[r2SCAN] Pt3LaB in P4mm: resistivity at 300 K of a square wire 8 nm wide in r2SCAN = 39.9 μΩ cm
[r2SCAN+rVV10] Bi5PbBa4 in C2/m: volume = 38.5 Å³ per atom
[r2SCAN] Nb4Ta9O10 in P4/mmm: formation energy = -1.87 eV per atom
[r2SCAN] AlS in Pnnm: volume = 23.2 Å³ per atom
[r2SCAN] In7Tl6KS14 in R-3: formation energy = -0.76 eV per atom
[r2SCAN+U] AlCoB2O6 in C2/c: bulk modulus = 281 GPa
[HSE06] delafossite RhCuO2 in R-3m: calculated least direct gap = 3.01 eV, calculated band gap with spin-orbit coupling = 2.27 eV [expt.: band gap = 1.9 eV (3-layer polytype, powder, absorption edge in diffuse reflectance)]
[r2SCAN+rVV10] AuAlSnTe4 in P2/m (remark: without scattering by electrons; metallic, and in good metals electrons carry most of the heat; the lattice part leaves out scattering by electrons, so may be too high): lattice thermal conductivity along a at 300 K by the Boltzmann equation in r2SCAN = 0.66 W/(m K), lattice thermal conductivity along b at 300 K by the Boltzmann equation in r2SCAN = 1.87 W/(m K), lattice thermal conductivity along c at 300 K by the Boltzmann equation in r2SCAN = 0.62 W/(m K), mean lattice thermal conductivity with one isotope of each element at 300 K by the Boltzmann equation in r2SCAN = 1.08 W/(m K), lattice thermal conductivity in its best direction at 300 K by the Boltzmann equation in r2SCAN = 1.87 W/(m K)
[r2SCAN] ZrSc2N2Se in P-3m1, (01-13)-oriented surface: surface energy = 1.12 J/m²
[r2SCAN] RuB in P63/mmc, (10-12)-oriented surface: surface energy = 2.25 J/m²
[Boltzmann equation in r2SCAN] AlNa2K3Ge2S8 in P1, temperature: 300: mean lattice thermal conductivity in r2SCAN at 300 K = 0.50 W/(m K), lattice thermal conductivity in its worst direction at 300 K by the Boltzmann equation in r2SCAN = 0.38 W/(m K), ratio of the best direction's lattice thermal conductivity to the worst's at 300 K by the Boltzmann equation in r2SCAN = 1.69, mean width of the phonons, as a share of their frequency, at 300 K by the Boltzmann equation in r2SCAN = 7.52 %, share of the lattice thermal conductivity that is tunnelling between modes at 300 K by the Boltzmann equation in r2SCAN = 49.20 %
[Boltzmann equation in PET-MAD, on a structure that the potential relaxed and DFT didn't] BiPdSc in F-43m, temperature: 300, grain: 50: share of the lattice thermal conductivity that is tunnelling between modes at 300 K by the Boltzmann equation in a learned potential = 0.74 %, share of the heat-carrying phonons' scattering that is by four-phonon collisions at 300 K by the Boltzmann equation in a learned potential = 7.8 %, free path beyond which half of the heat is carried at 300 K by the Boltzmann equation in a learned potential = 79.1 nm, lattice thermal conductivity along a at 300 K by the Boltzmann equation in a learned potential = 9.25 W/(m K), lattice thermal conductivity along b at 300 K by the Boltzmann equation in a learned potential = 9.25 W/(m K), lattice thermal conductivity along c at 300 K by the Boltzmann equation in a learned potential = 9.25 W/(m K)
[r2SCAN] Mo2SiAs in P-6m2, (11-24)-oriented surface: work function = 4.44 eV
[r2SCAN] InZr6Sb in Pm-3, (1 1 1)-oriented surface: work function = 3.55 eV
[r2SCAN] YMg3Rh in P21/m: net magnetic moment = 0.00 μB per atom
[r2SCAN+rVV10] NaRb2SbSe2S2 in Fmm2: least principal strain coefficient in a field along the polar axis = -26.4 pC/N, largest coupling of a shear thickness vibration = 44.2 %
[r2SCAN] IrOs11Si12 in P1: share of the positive part of the expansion at 300 K that modes with a negative Grüneisen parameter cancel, by r2SCAN = 1 %, mean linear thermal expansion at 300 K in the full quasi-harmonic approximation by r2SCAN = 3.8 10⁻⁶/K
[the Boltzmann equation for a metal (r2SCAN, scaled by Ziman's formula, with PBEsol's spin-orbit correction)] Ca2Pd2Pt2P3 in I-4m2: phonon-limited resistivity at 77 K by Ziman's formula in r2SCAN, with any correction for spin-orbit coupling = 8.65 μΩ cm
[HSE06] PtMgS3 in R-3: calculated least direct gap = 2.26 eV
[Boltzmann equation in PET-OMat, on a structure that the potential relaxed and DFT didn't] Ni2Ag4TeO7 in C2, temperature: 300: mean lattice thermal conductivity at 300 K by the Boltzmann equation in a learned potential = 1.63 W/(m K), lattice thermal conductivity in its best direction at 300 K by the Boltzmann equation in a learned potential = 2.29 W/(m K), lattice thermal conductivity in its worst direction at 300 K by the Boltzmann equation in a learned potential = 0.49 W/(m K), ratio of the best direction's lattice thermal conductivity to the worst's at 300 K by the Boltzmann equation in a learned potential = 4.65, mean lattice thermal conductivity with one isotope of each element at 300 K by the Boltzmann equation in a learned potential = 1.66 W/(m K), mean width of the phonons, as a share of their frequency, at 300 K by the Boltzmann equation in a learned potential = 3.98 %
[r2SCAN, with independent particles] MoVTaSi6 in P2: film's extinction coefficient k at 365 nm = 2.31, film's refractive index n at 365 nm = 4.01
[r2SCAN's harmonic phonons, and in part a learned potential's expansion of a structure that it relaxed and DFT didn't] double perovskite CdSr2TeO6: zero-point shift of the gap, with r2SCAN's phonons = -479 meV, shift of the gap at 300 K from the static crystal's, with r2SCAN's phonons = -643 meV, signed slope of the gap against temperature near 300 K = -0.950 meV/K
[DD-r2SCANH with spin-orbit coupling] Al2Cu2Te3Se in C2: excess of the least direct gap over the band gap by DD-r2SCANH = 0.00 eV
[r2SCAN+rVV10] Be2SiC2 in P-4m2: shear modulus = 232 GPa, Young's modulus = 515 GPa